Simulation summary

## WSiC2 (space group P3m1)
WC results
volume: 11.6 Å3/atom

## face-centered cubic Pt, (001) in-plane biaxial strain of -3%
DFT (PBEsol) results
volume: 14.7 Å3/atom
lab value: unstrained Pt (Fm-3m): volume = 15.08 Å³/atom (diffraction)

## B2NP (space group P-4m2), +1.5% uniaxial strain along [001]
optB88-vdW results
volume: 9.0 Å3/atom

## lime (CaO)
rev-vdW-DF2 results
volume: 14.0 Å3/atom
lab value: volume = 13.95 Å³/atom (298 K, diffraction)

## cubic BN, (110) in-plane biaxial strain of -1%
GFN1-xTB (tight binding) results
volume: 5.8 Å3/atom
lab value: unstrained BN (F-43m): volume = 5.91 Å³/atom (diffraction)

## α-Sn, (111) in-plane biaxial strain of +1.2%
GFN1-xTB (tight binding) results
volume: 34.9 Å3/atom
lab value: unstrained Sn (Fd-3m): volume = 34.19 Å³/atom (diffraction)

## B1 NaCl
DFT (PBEsol) results
volume: 21.9 Å3/atom
lab value: volume = 22.19 Å³/atom (diffraction)

## delafossite CuGaO2, (0001) in-plane biaxial strain of +2%
DFT (PBEsol) results
volume: 11.3 Å3/atom
lab value: unstrained CuGaO2 (R-3m): volume = 11.32 Å³/atom (diffraction)

## cubic SrF2
DFT (PBE) results
volume: 17.1 Å3/atom
lab value: volume = 15.54 Å³/atom (diffraction)

## rock-salt CdTe
DFT (PBEsol) results
volume: 27.0 Å3/atom
lab value: CdTe (F-43m): volume = 34.01 Å³/atom (diffraction)

## delafossite CuInO2 (space group R-3m, #166)
revPBE+D3(BJ) results
volume: 13.7 Å3/atom
lab value: volume = 13.60 Å³/atom (diffraction)

## tetragonal ordered Cd0.5Hg0.5Se (space group P-4m2, #115)
DFT (LDA) results
volume: 27.8 Å3/atom